Computed values

Task: estimate the SOGGA result for gamma′-AlNi3 (Pm-3m) (+1.2% (110) biaxial strain).
Answer: volume 11.0 Å³/atom

Task: estimate the PBEsol+D3(BJ) result for ZnTe (F-43m) (-1.6% uniaxial strain along [111]).
Answer: energy relative to the unstrained cell 1.849 meV/atom and uniaxial stress, positive in tension -1.353 GPa

Q: What does GGA-PBEsol give for Pt2CoTi3Ge3 (R32)?
A: The volume is 14.4 Å³/atom.

Q: What does PET-OMAD-S (machine-learned potential) give for CdCu2GeS4 (I-42m)?
A: The formation energy is -0.45 eV/atom.

Q: What does PET-OMAD-S (machine-learned potential) give for La2S2Se (Immm) (remark: without LO-TO splitting)?
A: The highest zone-center phonon is 233 cm-1.

Task: estimate the GAM result for stannite-type SnZnCu2Se4 (uniaxial [110] strain of -2.4%) (remark: without LO-TO splitting).
Answer: highest zone-center phonon 209 cm-1
Experiment gives unstrained SnZnCu2Se4 (I-4) a highest zone-centre phonon of 236 cm⁻¹ (powder, Raman).

Task: estimate the r²SCAN result for MoSi5Ge6 (P3m1).
Answer: formation energy 0.26 eV/atom

Q: What does vdW-DF3-opt2 give for BeMgGe2P4 (I-4) (-1.2% (001) biaxial strain)?
A: The energy relative to the unstrained cell is 2.154 meV/atom and the mean in-plane stress, positive in tension is -1.471 GPa.

Task: estimate the SOGGA result for CsNO3 (Pmmn).
Answer: static dielectric constant 6.6
As measured, CsNO3 (phase not stated) has a static permittivity of 8.3 (single crystal, along c, 298 K, at 500 kHz).

Task: estimate the HSE03 result for SbSAt (P21/m).
Answer: calculated band gap 1.55 eV

Task: estimate the r²SCAN result for AlAu5Hf (P4/mmm).
Answer: resistivity at 300 K 28.7 μΩ cm

Q: What does SevenNet-l3i5 (machine-learned potential) give for Ga3Y6Ca2Si (I4mm) (remark: doubtful: it relaxed to a cell whose proportions differ from the given one's by over 8%; without LO-TO splitting)?
A: The highest zone-center phonon is 214 cm-1.